{"formula": "monoclinic CsKCAs2", "sg": "Cm", "case": "3 + 3 superlattice", "xc": "DD-r²SCANH", "calculated band gap [eV]": 2.8}
{"formula": "monoclinic TaMoVCrC2", "sg": "Pm", "case": "2 + 2 superlattice", "xc": "PBEsol", "calculated band gap [eV]": 0.0}
{"formula": "orthorhombic ordered YSn0.5Ge0.5", "sg": "Amm2", "case": "1 + 1 superlattice", "xc": "HISS", "calculated band gap [eV]": 0.0}
{"formula": "tetragonal ordered CdSi0.5Ge0.5N2", "sg": "I-4", "case": "3 + 3 superlattice", "xc": "HSE06", "calculated band gap [eV]": 2.6}
{"formula": "B2 ScPd", "xc": "PBEsol+DMFT", "calculated band gap [eV]": 0.0, "measured": "band gap = 0 eV (CsCl type, a metal, no gap)"}
{"formula": "tetragonal FePtNiCu", "sg": "I-4m2", "xc": "r²SCAN+rVV10", "calculated band gap [eV]": 0.0}
{"formula": "hexagonal K2ScInO4", "sg": "P-6m2", "case": "2 + 2 superlattice", "xc": "HSE06", "calculated band gap [eV]": 4.0}
{"formula": "MnSeTe", "case": "sheet, two layers, turned 180°, Se over Se", "xc": "PBEsol", "calculated band gap [eV]": 0.0}
{"formula": "orthorhombic Nb2NiPtGe2", "sg": "Pmc21", "case": "1 + 1 superlattice", "xc": "MS-PBEl", "calculated band gap [eV]": 0.0}
{"formula": "tetragonal CsAuSe2", "sg": "P4/mbm", "xc": "HSE06", "calculated band gap [eV]": 1.8}
{"formula": "monoclinic Mg2SiAl2", "sg": "P2/m", "xc": "HSE06", "calculated band gap [eV]": 0.0}
{"formula": "tetragonal Ga2S2Te", "sg": "I41md", "xc": "AM05", "calculated band gap [eV]": 2.1}
{"formula": "GdScCu4", "sg": "Pmna", "case": "2 + 2 superlattice", "xc": "PBEsol", "calculated band gap [eV]": 0.0}
{"formula": "rhombohedral CaTiSb2", "sg": "R-3m", "xc": "r²SCAN", "calculated band gap [eV]": 0.0}
{"formula": "tetragonal stannic selenide", "sg": "I-42d", "xc": "evGW@r²SCAN", "calculated band gap [eV]": 3.0, "measured": "SnSe2 (1T layered hexagonal (trigonal), P-3m1): band gap = 1.0 eV (optical absorption)"}
{"formula": "orthorhombic ScCoBC", "sg": "Pmm2", "case": "3 + 3 superlattice", "xc": "HISS", "calculated band gap [eV]": 0.0}
{"formula": "orthorhombic MnCo3Ga2", "sg": "Cmmm", "xc": "WC", "calculated band gap [eV]": 0.0}
{"formula": "orthorhombic ordered Pd3Se0.5S0.5", "sg": "Amm2", "case": "1 + 1 superlattice", "xc": "HSE06", "calculated band gap [eV]": 0.0}
{"formula": "tetragonal ordered Zr0.5Ti0.5SiO4", "sg": "I-4m2", "case": "1 + 1 superlattice", "xc": "ωB97X", "calculated band gap [eV]": 9.4}
{"formula": "PdPtSe4", "sg": "P21/c", "case": "1 + 1 superlattice", "xc": "WC", "calculated band gap [eV]": 0.0}
{"formula": "LuOBr", "case": "sheet, two layers, parallel, Br over Br", "xc": "HSE06+D3", "calculated band gap [eV]": 5.1}
{"formula": "orthorhombic K2Ga2O2TeS", "sg": "Pmm2", "case": "3 + 3 superlattice", "xc": "PBEsol", "calculated band gap [eV]": 0.0}
{"formula": "monoclinic VCoSiGe", "sg": "P21/m", "case": "2 + 2 superlattice", "xc": "LDA", "calculated band gap [eV]": 0.0}
{"formula": "tetragonal SmBiO2Br2", "sg": "P4mm", "case": "1 + 1 superlattice", "xc": "HSE06+D3(BJ)", "remark": "doubtful", "calculated band gap [eV]": 2.4}
{"formula": "antiperovskite Sc3InN", "xc": "r²SCAN", "calculated band gap [eV]": 0.0}
{"formula": "monoclinic ordered CuAl0.5Ga0.5Te2", "sg": "Pc", "case": "2 + 2 superlattice", "xc": "PBEsol", "calculated band gap [eV]": 0.5, "measured": "CuAl0.5Ga0.5Te2 (alloy, I-42d): band gap = 1.65 eV (film, optical absorption)"}
{"formula": "rhombohedral CsPbP", "sg": "R3m", "xc": "LAK", "calculated band gap [eV]": 0.8}
{"formula": "tetragonal ordered InSb0.5As0.5", "sg": "P4/mmm", "case": "1 + 1 superlattice", "xc": "HSE06", "calculated band gap [eV]": 0.0, "measured": "InSb0.5As0.5 (alloy, zinc blende, F-43m): band gap = 0.11 eV (film, 5 K, magneto-infrared transmission)"}
{"formula": "trigonal ZrVTe4", "sg": "P-3m1", "case": "1 + 1 superlattice", "xc": "HSEsol", "calculated band gap [eV]": 0.0}
{"formula": "monoclinic YFeC2", "sg": "Cc", "xc": "HSE06", "calculated band gap [eV]": 0.0}
{"formula": "rhombohedral vanadium(IV) selenide", "sg": "R3m", "xc": "rev-vdW-DF2", "calculated band gap [eV]": 0.0}
{"formula": "L10 TaIr", "xc": "PBEsol", "calculated band gap [eV]": 0.0}